First-principles data

rev-vdW-DF2 gives Mo5Se9Te (space group Cm) an E$_f$ of -0.63 eV/atom. DFT-PBEsol gives the (110) face of KTlCl$_2$ (space group Fm$\bar{3}$m, no. 225) (10.6 Å film) an electron affinity of 2.00 eV. HSE12 predicts that the (001) face of Ti$_2$MoGe$_6$ (space group C222, no. 21) (20.1 Å film) has a calculated bandgap energy of 0.00 eV. LAK gives VWMoRu (space group F$\bar{4}$3m, no. 216) a DOS within ~0.4 eV of E$_F$ of 0.877 states/eV per atom. DFT (LDA) gives bromine at the selenium position (Br$_{\mathrm{Se}}$) in a sheet of Bi$_2$S$_2$Se (1 in 7) a calculated largest energy gap near the Fermi level of 0.827 eV and a calculated E$_{LUMO}$ − E$_{HOMO}$ of 0.000 eV. DFT-PBEsol gives Hf substituting for Y in Y2Au3Ga4Al (space group C222) (1 in 6) a DOS within ~0.4 eV of E$_F$ of 0.358 states/eV per atom. BEEF-vdW gives gallium at the silicon position (Ga$_{\mathrm{Si}}$) (6-fold site) in ZrNi$_6$Si$_4$ (space group P$\bar{6}$m2, no. 187) (1 in 12) a substitution energy of 0.57 eV. r²SCAN0 predicts that nickel at the copper position (Ni$_{\mathrm{Cu}}$) in orthorhombic CuGeO$_3$ (1 in 6) (remark: not the ground state) has a calculated largest energy gap near the Fermi level of 4.362 eV, a calculated E$_{LUMO}$ − E$_{HOMO}$ of 4.362 eV, a net spin magnetization integrated over the cell of 7 μB and a largest on-site spin moment of 1.780 μB. Experimentally, undoped CuGeO3 (orthorhombic chain germanate, Pmma) has a band gap of 3.5 eV (optical absorption). MACE-MPA-0 (machine-learned potential) gives gold at the copper position (Au$_{\mathrm{Cu}}$) in Ti$_2$CuSn (space group P4/mmm, no. 123) (1 in 8) a substitution energy of -0.51 eV. DFT-HSE06 gives a neutral gallium-on-scandium antisite defect (Ga$_{\mathrm{Sc}}$) (site 1 of 2) in Sc$_2$In$_3$GaN$_6$ (space group P3m1, no. 156) (36-atom cell) a calculated largest energy gap near the Fermi level of 2.381 eV and a calculated E$_{LUMO}$ − E$_{HOMO}$ of 2.381 eV. DFT-HSE06 predicts that the (100) face of GeSc$_2$Te$_4$ (space group I$\bar{4}$m2, no. 119) (8.7 Å film) has an average nearest-neighbor distance of 2.799 Å, a geometric slab thickness excluding atomic radii of 6.900 Å and a minimum atomic pair distance r$_{min}$ of 2.689 Å. DFT-r2SCAN predicts that the (010) face of AuCu$_4$ (space group Immm, no. 71) (3.5 Å film) has a surface energy per unit area of 1.55 J/m². Experimentally, Cu0.8Au0.2 (alloy) has a mean surface energy of 1.16 J/m² (1123 K). DFT-PBEsol predicts that a neutral interstitial hydrogen atom (H$_{\mathrm{i}}$) in Cs$_2$LiPO$_4$ (space group Cmc2$_1$, no. 36) (32-atom cell) has a net spin magnetization integrated over the cell of 0.952 μB. DFT (LDA) predicts that the (010) surface of CsAsH (space group C2/m) (14.1 Å film) (remark: doubtful: it includes the strain energy of another functional's geometry) has a surface energy per unit area of 0.48 J/m². MACE-MPA-0 (machine-learned potential) predicts that Co2Ag2Cu3 (space group C2/m) (remark: without LO-TO splitting) has an ω$_{max}$(Γ) of 214 1/cm. PBEsol+DMFT gives the (010) face of Fe$_2$Zr$_3$Si$_4$ (space group C2/m, no. 12) (5.8 Å film) a calculated bandgap energy of 0.00 eV.